Calculated properties

SnGe2Si2 [Imm2] was studied in DFT-PBEsol, where its formation enthalpy equals 0.1 eV per atom.
PdPtAu7 [P-31m] was studied in DFT (LDA), where its density of electronic states g(E) within roughly 0.4 eV on either side of the Fermi level equals 0.412 states/eV per atom.
SrIrAlO6 [P-31c] was studied in DFT-r2SCAN, where its cell volume per atom equals 13 A^3/atom.
Nb2WSi3C6 [P3m1] (+2% [1-100] uniaxial strain) was studied in PET-OMAD-S (machine-learned potential), where its cell volume per atom equals 12 A^3/atom.
Within DFT-r2SCAN, Hf5Ge3 [P63/mcm] (-1.5% biaxial strain in the (0001) plane, other dimensions held) is found to have a density of electronic states g(E) within roughly 0.4 eV on either side of the Fermi level of 0.456 states/eV per atom, a ΔE vs. the undeformed cell of 11.12 meV atom⁻¹ and an avg. in-plane stress (+ = tension) of -6.317 GPa.
Within DFT-r2SCAN, PbSrSTe [R3m] is found to have a reciprocal of the direction-averaged inverse hole effective mass of 0.562 mₑ, a Hill shear modulus of 24.37 GPa, a VRH Young's modulus of 61.61 GPa, a stiffness matrix element C11 of 73.43 GPa and a stiffness matrix element C12 of 26.12 GPa.
Within rVV10, HfPtS2Se2 [Cm] is found to have a mean Pt-site bond distance (CN = 6) of 2.537 Å.
Within DFT-PBEsol, ordered In0.625Ga0.375As [Pm] is found to have an E − E(Pmm2 order, 38% unlike pairs) of 3.775 meV atom⁻¹.
Within r²SCAN-L, Nb6MoPd [Cmmm] (6 GPa) is found to have a density of electronic states g(E) within roughly 0.2 eV on either side of the Fermi level of 0.779 states/eV per atom.
Within HSE06+D3(BJ), TaNb2MoS8 [Pmm2] (+1% uniaxial strain along [100], other dimensions held) is found to have a calculated band gap of 0.0 eV.
Within DFT-r2SCAN, Au4In3Sb [I4/mmm] is found to have a density of electronic states g(E) within roughly 0.2 eV on either side of the Fermi level of 0.388 states/eV per atom.
HgSiS [P3m1] was studied in rev-vdW-DF2, where its cell volume per atom equals 23 A^3/atom.
C4H16Cl4FeN2 [P21/c] (1 GPa) was studied in rVV10, where its softest optical mode frequency at q = 0 (negative if unstable) equals 35.02 cm-1.
PuCo3 [R-3m] (+1.5% equibiaxial strain in (0001)) was studied in DFT-PBEsol (remark: doubtful), where its density of electronic states g(E) within roughly 0.4 eV on either side of the Fermi level equals 2.013 states/eV per atom, its spin polarization around the Fermi energy equals 73.43 %, its highest spin moment of any atom equals 4.600 μB, its ΔE vs. the undeformed cell equals 4.911 meV atom⁻¹ and its avg. in-plane stress (+ = tension) equals 3.807 GPa.
Cu7Au [P-6m2] was studied in DFT-r2SCAN, where its density of electronic states g(E) within roughly 0.2 eV on either side of the Fermi level equals 0.325 states/eV per atom.
ordered Si0.5Sn0.5 [P-3m1] was studied in DFT-r2SCAN, where its cell volume per atom equals 27 A^3/atom.
Ba2MgZnAs4 [I-4m2] was studied in TPSSh, where its calculated minimum direct energy gap equals 0.485 eV.
Within DFT-HSE06, triclinic CaGe2O5 (6 GPa) is found to have a lattice constant a of 5.330 Å, a b of 5.495 Å, a cell length c of 6.792 Å, a density ρ of 5.037 g/cm3, an average nearest-neighbour interatomic distance of 1.820 Å and a maximum first-shell Ge–neighbour separation r_max of 1.953 Å. Experimentally, CaGe2O5 (P-1) has c = 6.862 Å (powder X-ray diffraction, on the paper's own axes). Experimentally, CaGe2O5 (phase not stated) at ambient pressure has a density of 4.86 g/cm³.
Sc4ZnAuAg6 [I4mm] was studied in DFT-r2SCAN, where its bulk modulus K equals 102 GPa.
Within DFT-r2SCAN, Fe5Ir4 [I4/mmm] (+1.2% shear strain between [110] and [001]) (remark: not the ground state) is found to have a magnetization M of 1.6 Bohr magnetons per atom.
Within DFT-HSE06, ScAl6GaN8 [P3m1] is found to have a calculated band gap of 4.0 eV.
ordered NbGa0.5Al1.5 [R-3m] was studied in DFT-HSE06 (remark: doubtful), where its density of electronic states g(E) within roughly 0.2 eV on either side of the Fermi level equals 0.489 states/eV per atom.
AgFeSnSe4 [Imma] (-1% equibiaxial strain in (001)) was studied in DFT-PBEsol, where its cell volume per atom equals 22 A^3/atom.
Within DFT-PBEsol, Ag4AuSnSb2 [P-4m2] is found to have a density ρ of 10.32 g/cm3, an average nearest-neighbour interatomic distance of 2.956 Å, a lattice constant a of 4.248 Å, a cell length c of 8.831 Å and a mean Au-site bond distance (CN = 12) of 2.985 Å.